First-principles data

## AlO<sub>3</sub>Y (No. 167)
PBE results
D<sub>calc</sub>: 5.254 g/cc
⟨d<sub>NN</sub>⟩: 1.975 Å
cell length a: 5.305 Å
length of lattice vector c: 12.75 Å
average Y-site bond length (6 nearest neighbors): 2.448 Å
experiment: AlO3Y (perovskite, Pnma): density = 5.35 g/cm³ (from unit-cell volume)

## HfO<sub>4</sub>Si (No. 187)
PBEsol results
static dielectric constant ε<sub>0</sub>: 3.9
experiment: HfO4Si (amorphous): static permittivity = 15

## Ge5Si (Imm2), -2% uniaxial strain along [100]
GW (G0W0 from PBEsol) results
calculated E<sub>g</sub>: 0.72 eV

## Bh CoPt
optB88-vdW results
magnetic moment per atom: 1.07 μ_B/atom
experiment: CoPt (P4/mmm): net moment = 1.2 μB/atom

## CaO<sub>6</sub>Ru<sub>2</sub>Sr (No. 225)
MACE-MPA-0 (machine-learned potential) results
bulk elastic modulus: 173 GPa

## Ba<sub>5</sub>Si<sub>3</sub> (No. 140)
PBE results
electronic DOS in a window of about ±0.4 eV centered on the Fermi energy: 0.635 states/eV per atom

## Ta4C3 (R3m)
MACE-MPA-0 (machine-learned potential) results
V/N: 12.3 A^3/atom

## Se<sub>3</sub>W (No. 130)
GFN1-xTB (tight binding) results
remark: doubtful: it relaxed to a cell whose proportions differ from the given one's by over 8%
directional harmonic mean hole mass ⟨1/m<sub>h</sub>*⟩⁻¹: 1.040 mₑ

## YLuO3 (P-3m1)
PBEsol results
modulus of rigidity (Hill average): 52.10 GPa
modulus of elasticity (Hill average): 141.1 GPa
c<sub>11</sub>: 272.4 GPa
c<sub>12</sub>: 159.2 GPa
c<sub>13</sub>: 107.9 GPa
c<sub>33</sub>: 193.5 GPa

## GeSb<sub>2</sub>Se<sub>2</sub>Te<sub>2</sub>, atomically thin sheet, ε = +1.5% along the shortest lattice translation, zero transverse strain
rVV10 results
lowest zone-centre optic mode frequency (negative when imaginary): 27.53 cm⁻¹

## Sr2ZrTiO6 (I4/m)
LDA (VWN) results
remark: doubtful: it includes the strain energy of another functional's geometry
energy relative to the P4/mmm phase: -43.85 meV/atom

## MoAsBr (P-6m2)
rev-vdW-DF2 results
cell length a: 3.184 Å
length of lattice vector c: 13.59 Å
D<sub>calc</sub>: 6.979 g/cc
⟨d<sub>NN</sub>⟩: 2.623 Å